Calculated properties

At the PET-MAD-S 1.6 (machine-learned potential) level, orthorhombic Sc2LuF9 (Cmmm, orthorhombic) (remark: without LO-TO splitting) shows a highest phonon wavenumber at q = 0 (without LO–TO splitting) of 621 cm⁻¹. At the SevenNet-0 (machine-learned potential) level, tetragonal Ir2YSi2 (I4/mmm, tetragonal) (under an applied pressure of 3 GPa) (remark: without LO-TO splitting) shows a highest phonon wavenumber at q = 0 (without LO–TO splitting) of 432 cm⁻¹. At the optB86b-vdW level, hexagonal InC (P6_3/mmc, hexagonal) (remark: without LO-TO splitting) shows a highest phonon wavenumber at q = 0 (without LO–TO splitting) of 481 cm⁻¹. At the DFT (PBE) level, anatase HfO2 (remark: doubtful; without LO-TO splitting) shows a highest phonon wavenumber at q = 0 (without LO–TO splitting) of 636 cm⁻¹. Experiment gives HfO2 (monoclinic, P21/c) a highest zone-centre phonon of 774 cm⁻¹ (highest Raman-active mode, Raman spectroscopy). According to PET-OMat-S (machine-learned potential), ThSi (P63/mmc) (-1.5% uniaxial strain along [0001]) (remark: without LO-TO splitting) has a highest phonon wavenumber at q = 0 (without LO–TO splitting) of 248 cm⁻¹. At the PBE+D3(BJ) level, orthorhombic ordered AlSb0.25As0.75 (Pmm2, orthorhombic) (remark: without LO-TO splitting) shows a highest phonon wavenumber at q = 0 (without LO–TO splitting) of 378 cm⁻¹. At the PET-MAD-S 1.6 (machine-learned potential) level, Ir2Pd (I4/mmm) (-4.5% uniaxial strain along [001]) (remark: without LO-TO splitting) shows a highest phonon wavenumber at q = 0 (without LO–TO splitting) of 207 cm⁻¹. At the PET-OMAD-S+D3(BJ) (machine-learned potential) level, InGaS2 (P63mc) (on the lattice of InGaSe2) (remark: without LO-TO splitting) shows a highest phonon wavenumber at q = 0 (without LO–TO splitting) of 301 cm⁻¹. At the DFT (PBEsol) level, tetragonal ordered Ta0.5Nb0.5Ru3 (P4/mmm, tetragonal) (remark: without LO-TO splitting) shows a highest phonon wavenumber at q = 0 (without LO–TO splitting) of 219 cm⁻¹. At the PET-OMat-S (machine-learned potential) level, rhombohedral Ni4MgS6 (R-3, rhombohedral) (remark: without LO-TO splitting) shows a highest phonon wavenumber at q = 0 (without LO–TO splitting) of 380 cm⁻¹. According to MACE-MPA-0 (machine-learned potential), a 2D form of MoTe2 (-0.5% in-plane biaxial strain) (remark: without LO-TO splitting) has a highest phonon wavenumber at q = 0 (without LO–TO splitting) of 271 cm⁻¹. At the SevenNet-0 (machine-learned potential) level, rhombohedral ZrBaO2 (R3m, rhombohedral) (remark: without LO-TO splitting) shows a highest phonon wavenumber at q = 0 (without LO–TO splitting) of 561 cm⁻¹. At the DFT (PBE) level, cubic ordered BaZr0.5Hf0.5O3 (Fm-3m, cubic) (remark: without LO-TO splitting) shows a highest phonon wavenumber at q = 0 (without LO–TO splitting) of 780 cm⁻¹. According to DFT (r2SCAN), rhombohedral ordered Cd0.6Hg0.4S0.6Se0.4 (R3m, rhombohedral) ((0001) in-plane biaxial strain of -1%) (remark: without LO-TO splitting) has a highest phonon wavenumber at q = 0 (without LO–TO splitting) of 288 cm⁻¹. According to DFT (PBEsol), rock-salt NbC (remark: without LO-TO splitting) has a highest phonon wavenumber at q = 0 (without LO–TO splitting) of 540 cm⁻¹. When it is measured, the zone-centre TO phonon is 567 cm⁻¹ (zone-centre optical mode, TO and LO not distinguished). At the MACE-MPA-0 (machine-learned potential) level, tetragonal AlCo2Ti (P4/mmm, tetragonal) (remark: without LO-TO splitting) shows a highest phonon wavenumber at q = 0 (without LO–TO splitting) of 367 cm⁻¹. At the DFT (PBEsol) level, tetragonal BiLiCd (P4/nmm, tetragonal) (remark: without LO-TO splitting) shows a highest phonon wavenumber at q = 0 (without LO–TO splitting) of 306 cm⁻¹. At the DFT (PBEsol) level, rhombohedral Au5Sb (R32, rhombohedral) (remark: without LO-TO splitting) shows a highest phonon wavenumber at q = 0 (without LO–TO splitting) of 146 cm⁻¹. At the DFT (PBE) level, 4H-SiC (P63mc) (+1.5% biaxial strain in the (0001) plane, other dimensions held) (remark: without LO-TO splitting) shows a highest phonon wavenumber at q = 0 (without LO–TO splitting) of 876 cm⁻¹. As measured, unstrained SiC (3-layer polytype, F-43m) has a highest zone-centre phonon of 795 cm⁻¹ (Raman). At the MACE-MPA-0 (machine-learned potential) level, tetragonal SnNbSr2O6 (I4/m, tetragonal) (remark: without LO-TO splitting) shows a highest phonon wavenumber at q = 0 (without LO–TO splitting) of 522 cm⁻¹. According to DFT (PBEsol), B2 AlNi (Pm-3m, cubic) (+2% strain applied along the [111] axis) (remark: without LO-TO splitting) has a highest phonon wavenumber at q = 0 (without LO–TO splitting) of 307 cm⁻¹. According to DFT-LDA, cubic KCsO (F-43m, cubic) (under biaxial strain of +1.6% in the (111) plane, other dimensions fixed) (remark: without LO-TO splitting) has a highest phonon wavenumber at q = 0 (without LO–TO splitting) of 184 cm⁻¹. According to DFT (PBE), tetragonal ordered In0.5Al0.5Sb (P-4m2, tetragonal) (remark: without LO-TO splitting) has a highest phonon wavenumber at q = 0 (without LO–TO splitting) of 302 cm⁻¹. At the DFT (r2SCAN) level, VNiSi (F-43m) (remark: without LO-TO splitting) shows a highest phonon wavenumber at q = 0 (without LO–TO splitting) of 331 cm⁻¹. According to DFT (PBEsol), monoclinic Si2GeN4 (P2_1/m, monoclinic) (+2% strain applied along the [010] axis) (remark: without LO-TO splitting) has a highest phonon wavenumber at q = 0 (without LO–TO splitting) of 999 cm⁻¹. According to PBE+D3(BJ), trigonal ordered Hf0.5Ti0.5S2 (P-3m1, trigonal) ((0001) in-plane biaxial strain of +1%) (remark: without LO-TO splitting) has a highest phonon wavenumber at q = 0 (without LO–TO splitting) of 348 cm⁻¹. According to DFT (PBE), trigonal AlScLi2O4 (P-3m1, trigonal) (remark: without LO-TO splitting) has a highest phonon wavenumber at q = 0 (without LO–TO splitting) of 926 cm⁻¹. At the PET-OMAD-S+D3(BJ) (machine-learned potential) level, InGa7Se7S (P3m1) (remark: without LO-TO splitting) shows a highest phonon wavenumber at q = 0 (without LO–TO splitting) of 322 cm⁻¹. According to PET-OMat-S (machine-learned potential), tetragonal Pb2SnCGe2 (I-4m2, tetragonal) (remark: without LO-TO splitting) has a highest phonon wavenumber at q = 0 (without LO–TO splitting) of 394 cm⁻¹. According to DFT (PBEsol), BaSe3 (P-421m) (+3% uniaxial strain along [100], other dimensions held) (remark: without LO-TO splitting) has a highest phonon wavenumber at q = 0 (without LO–TO splitting) of 241 cm⁻¹. According to MACE-MPA-0 (machine-learned potential), NaAgLu2O4 (I-4m2) (remark: without LO-TO splitting) has a highest phonon wavenumber at q = 0 (without LO–TO splitting) of 433 cm⁻¹. According to GFN1-xTB (tight binding), tetragonal Nb5S4 (I4/m, tetragonal) (remark: without LO-TO splitting) has a highest phonon wavenumber at q = 0 (without LO–TO splitting) of 220 cm⁻¹.